Simulation summary

compound  symmetry  case  method  remark  result  observed
SnPt4S7Se3  P3m1  -  LDA  -  calculated band-gap energy 0.00 eV  -
SrB2PbO6  R-3  -  MACE-MPA-0 (machine-learned potential)  -  elastic constant C44 34.02 GPa; Voigt-Reuss-Hill Poisson ratio ν_VRH 0.311; polycrystalline longitudinal sound velocity 5.266 km s⁻¹; isotropic aggregate V_S 2.759 km s⁻¹; θ_D from elastic constants 389.3 K  -
Hf5C4P  Immm  -  MACE-MPA-0 (machine-learned potential)  -  E_form -0.98 eV per atom  -
Y2GaAlN4  C2/m  -  HSE06  -  cell length a 10.40 angstrom; cell length b 3.236 angstrom; c-axis lattice parameter 5.593 angstrom; density 5.931 g/cm^3; mean nearest-neighbour distance 2.206 angstrom; β angle of the conventional unit cell 100.5 °  -
PtSn4-type IrSn4  -  -2.4% isotropic strain within the (010) plane  r²SCAN  -  cell length a 6.198 angstrom; cell length b 11.83 angstrom; c-axis lattice parameter 6.152 angstrom; density 9.822 g/cm^3; mean nearest-neighbour distance 2.741 angstrom; shortest Ir nearest-neighbour distance 2.741 angstrom  -
C4H6Cl10Si4  P-1  at 8 GPa  r2SCAN+D3(BJ)  -  electron effective mass m* 0.97 m_e  -
sodium antimony disulfide  C2/m  -  r²SCAN  -  calculated lowest direct band-gap energy E_dir 0.556 eV  NaSbS2 (alloy, Fm-3m): smallest direct gap = 2.0 eV (film, optical absorption)
PCl2  P-1  -  GLLB-SC  -  electron effective mass m* 1.39 m_e  -
SrInAlS4  P4/nbm  -  PBEsol  -  volume 24.6 Å3/atom  -
Ba4Pt2AuZn  P-6m2  -  PBEsol  -  volume 37.2 Å3/atom  -
BiAs5S2Te7  Cm  -  rVV10  -  calculated band-gap energy 0.27 eV  -
TaW4Ru4  I4/mmm  -  r2SCAN+rVV10  -  E_form 0.11 eV per atom  -
YIr2Zn3  P6/mmm  -  PBEsol  -  elastic constant C33 288.3 GPa; elastic constant C44 64.93 GPa; Voigt-Reuss-Hill Poisson ratio ν_VRH 0.336; polycrystalline longitudinal sound velocity 4.480 km s⁻¹; isotropic aggregate V_S 2.227 km s⁻¹; θ_D from elastic constants 293.1 K  -
Ga4Sb3PS4  Cm  -  r²SCAN  doubtful  harmonic average of the effective mass of holes over crystal directions 0.509 m_e  -
Cu2CdSiSe2Te2  Fmm2  -  r2SCAN+D3(BJ)  doubtful: it includes the strain energy of another functional's geometry  E_form -0.31 eV per atom  -
HgGaC4N4S4  I-4  -  LAK  -  electronic DOS in a window of about ±0.4 eV centered on the Fermi energy 0.194 states/eV per atom  -
CuNb13O33  C2/m  +1.5% biaxial strain in the (100) plane  CAM-B3LYP  doubtful: the k-mesh, or the interpolation on it, may be too coarse  calculated band-gap energy 5.96 eV  -
SnGe12Si  R3m  -  r²SCAN  -  E_form 0.03 eV per atom  -
Ca4Ti3O10  I4/mmm  at 10 GPa  TASK  -  calculated band-gap energy 2.84 eV  -
Sr2ScAuO6  Fm-3m  under 3 GPa  LDA  doubtful  harmonic average of the effective mass of holes over crystal directions 2.224 m_e  -
Na2MgHgF6  R3  R3 chemical order, 50% hetero-pairs  r²SCAN  -  volume 12.8 Å3/atom  -
LaMg2Si2  P-3m1  -  SevenNet-0 (machine-learned potential)  -  volume 24.8 Å3/atom  -
Mn2CuSnS4  I-42m  -  MACE-MPA-0 (machine-learned potential)  without LO-TO splitting  highest phonon wavenumber at q = 0 (without LO–TO splitting) 264 cm⁻¹  -
In2PbFeCl6  R-3  -2.4% uniaxial strain parallel to [11-20]  PBEsol  doubtful  electronic DOS in a window of about ±0.2 eV centered on the Fermi energy 0.752 states/eV per atom  -